Simulation summary

compound, space group, case, method, remark, volume per atom [Å3/atom], measured
La2Ni3, Cmce, -1% uniaxial strain along [001], MACE-MPA-0 (machine-learned potential), -, 19.4, unstrained La2Ni3 (Cmce): volume 19.68 Å³/atom (diffraction)
Zr3Rh2Ga4, P-6, pressurized to 8 GPa, r²SCAN+SOC, -, 16.3, -
CuPS3, P42/mnm, at 2 GPa, DFT (r2SCAN), -, 19.7, -
Ni4Sn3Sb, C2/c, -, SevenNet-l3i5 (machine-learned potential), -, 17.4, -
Ti3SbO2, P-3m1, pressurized to 6 GPa, DFT (r2SCAN), -, 12.4, -
Cd4HgS4Te, Cm, "biaxial ε∥ = +0.8%, (001) plane", hybrid DFT (HSE06), -, 27.5, -
AlB2-type MoB2, -, "biaxial ε∥ = +3%, (11-20) plane", WC, -, 9.0, unstrained MoB2 (P6/mmm): volume 8.14 Å³/atom (diffraction)
Bi4Te4SeS, P2/m, -, r²SCAN+D3(BJ), -, 32.4, -
TaNb6WC4, P3m1, "biaxial ε∥ = +1%, (0001) plane", hybrid DFT (HSE06), -, 13.9, -
CaCrO4, Imma, -, PET-OMAD-S (machine-learned potential), -, 13.8, CaCrO4 (I41/amd): volume 13.89 Å³/atom (diffraction)
Cu6Sn, R-3m, -, DFT (r2SCAN), -, 13.0, -
Al2InGaSe2S2, Cm, "Cm site ordering, fraction of unlike pairs = 0%", rev-vdW-DF2, doubtful: it relaxed to a cell whose proportions differ from the given one's by over 8%, 23.9, -
V3Pt5, P4/mmm, -, hybrid DFT (HSE06), -, 14.1, -
Ru6CoAg, Pm-3, -, MACE-MPA-0 (machine-learned potential), -, 14.3, -
tetragonal CsO2, -, "biaxial ε∥ = +2.4%, (001) plane", PET-OMat-S (machine-learned potential), -, 25.7, unstrained CsO2 (I4/mmm): volume 24.55 Å³/atom (diffraction)
Ta7Ni, Im-3m, +0.75% biaxial strain in the (110) plane, DFT (PBEsol), -, 16.9, -
SrMoO4, I41/amd, -, optB88-vdW, -, 16.8, SrMoO4 (I41/a): volume 14.71 Å³/atom (diffraction)
CF4 phase II, -, "biaxial ε∥ = +1.5%, (001) plane", r²SCAN+D3(BJ), -, 12.9, unstrained CF4 (C2/c): volume 13.28 Å³/atom (diffraction)
Y2Pt, Pnma, -, DFT (r2SCAN), -, 25.2, -
Mg2Ga, C2/m, -, DFT (PBEsol), -, 20.1, Mg2Ga (P-62c): volume 20.15 Å³/atom (diffraction)
W2MoCo2Si4, P3m1, -, DFT (r2SCAN), -, 14.8, -
PbGe2SSe2, Imm2, pressurized to 4 GPa, CHGNet 0.3.0 (machine-learned potential), -, 22.8, -
CSe2, P63/mmc, -, rev-vdW-DF2, -, 16.2, -
C5H4N2O3S2, P-1, "biaxial ε∥ = -3.6%, (001) plane", rVV10, -, 10.7, "unstrained C5H4N2O3S2 (P-1): volume 11.38 Å³/atom (293 K, diffraction)"
ZrSn2S2Se4, Cm, at 4 GPa, optPBE-vdW, -, 23.7, -
YTaN2, P3m1, "P3m1 site ordering, fraction of unlike pairs = 38%", DFT (r2SCAN), -, 12.2, -
PdCu3Au, Cm, pressurized to 12 GPa, DFT (r2SCAN), -, 12.7, -
Ti4N2O5, I4cm, -, hybrid DFT (HSE06), -, 9.6, -
C12H4F4Cl2Se2, P-1, -, r²SCAN+D3(BJ), -, 13.3, -
SrV2O6, P-31m, -, DFT (r2SCAN), -, 12.8, SrV2O6 (Pnma): volume 12.49 Å³/atom (diffraction)
MnS2, P63mc, all spins aligned parallel, r²SCAN+rVV10, -, 18.3, MnS2 (Pa-3): volume 18.76 Å³/atom (diffraction)
PtSe2, P21/c, -, r²SCAN+rVV10, -, 22.5, PtSe2 (P-3m1): volume 20.18 Å³/atom (diffraction)